Within PBE0, hexagonal InGaO3 is found to have a formation energy per atom of -1.81 eV per atom.

rock-salt NaCl was studied in vdW-DF3-opt2, where its formation energy per atom equals -1.99 eV per atom. When it is measured, the formation enthalpy is -411 kJ/mol (298 K, thermochemical table).